Simulation summary

Task: estimate the HSE result for a freestanding sheet of ordered W0.5Mo0.5S2 (+0.75% uniaxial strain in its plane, at right angles to a shortest lattice vector).
Answer: calculated bandgap 2.16 eV

Task: estimate the GGA-PBE result for Ni5Al3 (Cmmm) (on the lattice of Ni5Ga3).
Answer: DOS near EF (about ±0.2 eV) 0.457 states/eV per atom

Task: estimate the GGA-PBEsol result for ordered In0.5Al0.5Sb (P-4m2).
Answer: average volume per atom 31.5 A^3/atom

Q: What does rVV10 give for B1 InN (remark: doubtful)?
A: The DOS near EF (about ±0.2 eV) is 0.032 states/eV per atom.

Q: What does PET-MAD-S 1.6+D3(BJ) (machine-learned potential) give for Li4AgF5 (C2/m)?
A: The softest optical mode frequency at q = 0 (negative if unstable) is 71.37 cm⁻¹.

Task: estimate the WC result for Co6Pd (C2/m) (-3% biaxial strain in the (100) plane).
Answer: net magnetic moment μ 1.45 μB per atom

Task: estimate the GGA-PBEsol result for TiV3O8 (Cmmm).
Answer: DOS near EF (about ±0.4 eV) 0.469 states/eV per atom, spin polarization P close to the Fermi level 87.87 % and largest local magnetic moment (spin contribution) 0.987 μB

Q: What does revPBE give for a freestanding sheet of GeS (-2.4% biaxial strain in its plane) (remark: doubtful)?
A: The effective mass of electrons is 0.40 m_e.

Q: What does GGA-PBEsol give for LiZnPS4 (I-4) (-1.5% biaxial strain in the (001) plane)?
A: The E_strained − E_unstrained is 0.981 meV per atom and the average in-plane stress (tensile positive) is -0.451 GPa.

Q: What does DFT-LDA give for B2NSb (P3m1)?
A: The ΔEf is 0.63 eV per atom.

Q: What does r²SCAN give for ZB GaAs?
A: The bulk modulus is 73 GPa.
Experimentally, GaAs (F-43m) has a bulk modulus of 75.3 GPa (zincblende).

Task: estimate the GGA-PBEsol result for YGaAlN3 (Cm).
Answer: hole eff. mass (directional harmonic avg.) 1.205 m_e

Q: What does LAK give for Y3Sc4N7 (C2/m) (C2/m order with 43% unlike pairs) (remark: doubtful: it includes the strain energy of another functional's geometry)?
A: The energy per atom referenced to the C2/m-ordered phase with 48% unlike pairs is -0.911 meV per atom.

Q: What does GGA-PBE give for Ba4PdO6 (R-3c) (+2.4% biaxial strain in the (10-10) plane, other dimensions held)?
A: The calculated direct band gap is 1.256 eV.

Task: estimate the MEAM (force field) result for MnCo3 (P-6m2).
Answer: average volume per atom 11.3 A^3/atom

Task: estimate the PET-OMat-S (machine-learned potential) result for MoAl12 (Im-3) (+1.5% shear strain between [110] and [001]).
Answer: E_strained − E_unstrained 0.580 meV per atom and tangential stress 0.739 GPa

Task: estimate the GGA-PBEsol result for BaSr2Sn3O9 (P4/mmm) (-0.8% biaxial strain in the (001) plane).
Answer: effective mass of electrons 0.19 m_e

Q: What does GGA-PBE give for MnFe3B4 (Pm) (-1% biaxial strain in the (001) plane)?
A: The net magnetic moment μ is 0.68 μB per atom.

Task: estimate the MACE-MPA-0 (machine-learned potential) result for ordered ZrNiGe1.5Si0.5 (Pm).
Answer: G_Hill 44.55 GPa, Hill-averaged Young's modulus 118.7 GPa, Voigt-Reuss-Hill Poisson ratio ν_VRH 0.333, longitudinal sound speed in the polycrystalline material 4.978 km s⁻¹, S-wave velocity of the polycrystalline material 2.493 km s⁻¹ and Debye characteristic temperature from elastic data 331.8 K

Q: What does GGA-PBE give for AuCNS (P63mc)?
A: The average volume per atom is 22.1 A^3/atom.

Task: estimate the PBE+D3(BJ) result for ordered NbMoS0.5Se3.5 (P3m1) (-1.6% uniaxial strain along [1-100]).
Answer: average strain perpendicular to the loading direction 0.333 %

Q: What does GGA-PBEsol give for LiLa2TaO6 (P21/c) (+1% biaxial strain in the (001) plane)?
A: The cell length a is 5.640 Å, the cell length b is 5.817 Å, the unit-cell edge length c is 9.619 Å, the D_calc is 7.261 g/cm^3, the mean nearest-neighbour distance is 2.080 Å and the minimum first-shell distance around O is 1.987 Å.
Experimentally, LiLa2TaO6 (P21/c) has a = 5.621, b = 5.776 Å (powder X-ray diffraction, on the paper's own axes).

Task: estimate the GGA-PBE result for MoZrN2 (Pnnm).
Answer: D_calc 8.001 g/cm^3, mean nearest-neighbour distance 2.240 Å, cell length a 5.110 Å, cell length b 5.797 Å, unit-cell edge length c 3.016 Å and avg. NN distance at the Zr site (6 neighbors) 2.255 Å

Q: What does revPBE give for YSc2InN4 (Cccm)?
A: The effective mass of electrons is 0.29 m_e.